When trigonal In3Ga5Se5S3 (No. 156) (+1.5% biaxial strain in the (0001) plane) is calculated with rev-vdW-DF2, the mean atomic volume is 26.0 Å3/atom. We ran DFT-r2SCAN on hexagonal Mn4NiC2As (No. 187) (+0.8% biaxial strain in the (11-20) plane) (remark: doubtful) and found that its mean atomic volume is 11.2 Å3/atom. When cubic KB6 (No. 221) is calculated with DFT (LDA), the mean atomic volume is 10.3 Å3/atom. When orthorhombic ZrSe3 (No. 63) (at 1 GPa) is calculated with DFT (LDA), the mean atomic volume is 22.0 Å3/atom. As measured, ZrSe3 (P21/m) at ambient pressure has a volume of 23.89 Å³/atom (diffraction). We ran DFT-r2SCAN on MgTiO3 (R32) (R32 order with 12% unlike pairs) and found that its mean atomic volume is 10.7 Å3/atom. Experiment gives MgTiO3 (R-3) a volume of 10.26 Å³/atom (diffraction). We ran PET-OMat-S (machine-learned potential) on tetragonal IrCoAl2 (No. 123) (+3% biaxial strain in the (001) plane) and found that its mean atomic volume is 13.2 Å3/atom. We ran PET-OMat-S (machine-learned potential) on monoclinic CdHgZn2Te4 (No. 6) (-1.2% biaxial strain in the (001) plane) and found that its mean atomic volume is 32.6 Å3/atom. When tetragonal Ta4Zr (No. 87) is calculated with DFT-r2SCAN, the mean atomic volume is 19.0 Å3/atom. We ran MACE-MPA-0 (machine-learned potential) on monoclinic Cd3BeS2Te2 (No. 6) and found that its mean atomic volume is 27.7 Å3/atom. We ran r²SCAN0 on trigonal MgBeCd2Te4 (No. 156) and found that its mean atomic volume is 31.3 Å3/atom. We ran SevenNet-0 (machine-learned potential) on VSe (Cmcm) (remark: doubtful: it relaxed to a cell whose proportions differ from the given one's by over 8%) and found that its mean atomic volume is 17.7 Å3/atom. In experiments on VSe (P63/mmc), the volume is 16.59 Å³/atom (diffraction). When NiAl2S4 (C2/m) is calculated with HISS, the mean atomic volume is 16.6 Å3/atom. We ran SevenNet-l3i5 (machine-learned potential) on cubic ScNi4Zn (No. 216) and found that its mean atomic volume is 12.9 Å3/atom. We ran DFT-PBEsol on double perovskite Ba2MnMoO6 (No. 225) (remark: doubtful) and found that its mean atomic volume is 12.7 Å3/atom. Measurements on it find a volume of 13.62 Å³/atom (diffraction). We ran rVV10 on hexagonal Kr (No. 194) (at 8 GPa) and found that its mean atomic volume is 28.4 Å3/atom. We ran PET-OMAD-S (machine-learned potential) on rhombohedral NaBiS2 (No. 166) (started as R-3m) and found that its mean atomic volume is 23.5 Å3/atom. When monoclinic InAl2P2Sb (No. 8) is calculated with r²SCAN+SOC, the mean atomic volume is 24.8 Å3/atom. When bismuthinite (Bi2S3) (No. 62) (-3% uniaxial strain along [001]) is calculated with r²SCAN+D3(BJ), the mean atomic volume is 24.7 Å3/atom. When unstrained Bi2S3 (Pnma) is measured, the volume is 24.91 Å³/atom (diffraction). When orthorhombic Mg2TiO4 (No. 74) (at 8 GPa) is calculated with DFT-PBEsol, the mean atomic volume is 10.2 Å3/atom. When trigonal Sn2Ge13Si (No. 156) is calculated with DFT-PBEsol, the mean atomic volume is 24.0 Å3/atom. When CaMg5Se6 (C2/m) (+1.6% biaxial strain in the (100) plane) is calculated with DFT-r2SCAN, the mean atomic volume is 21.9 Å3/atom. When monoclinic AlGaS2 (No. 8) is calculated with HSE06+D3, the mean atomic volume is 22.1 Å3/atom. When orthorhombic C12H8O4S4 (No. 20) is calculated with r²SCAN+D3(BJ)-ATM, the mean atomic volume is 10.9 Å3/atom. When C12H8O4S4 (C2221) is measured, the volume is 11.22 Å³/atom (293 K, diffraction). When monoclinic CCl3F3Sn (No. 12) is calculated with PET-MAD-S 1.6+D3(BJ) (machine-learned potential), the mean atomic volume is 23.2 Å3/atom. When orthorhombic ZrFeH (No. 51) is calculated with DFT-r2SCAN, the mean atomic volume is 11.7 Å3/atom. When monoclinic CoNi7Si2Ge2 (No. 6) (+1% biaxial strain in the (010) plane) is calculated with DFT-PBEsol, the mean atomic volume is 11.1 Å3/atom. We ran PET-MAD-S 1.6 (machine-learned potential) on β-TeO3 and found that its mean atomic volume is 11.6 Å3/atom. As measured, it has a volume of 11.27 Å³/atom (diffraction). We ran DFT-PBEsol on trigonal AgCuAu3Sn3 (No. 156) and found that its mean atomic volume is 20.7 Å3/atom. We ran DFT-r2SCAN on SrN6 (P21/m) (+0.5% uniaxial strain along [100]) and found that its mean atomic volume is 14.3 Å3/atom. When Ga5P3As2 (C2) is calculated with DFT-HSE06, the mean atomic volume is 21.4 Å3/atom. We ran SCAN on hexagonal TaNbC2 (No. 187) (at 20 GPa) and found that its mean atomic volume is 10.4 Å3/atom. We ran DFT-r2SCAN on tetragonal TaZnAl2 (No. 123) and found that its mean atomic volume is 15.2 Å3/atom.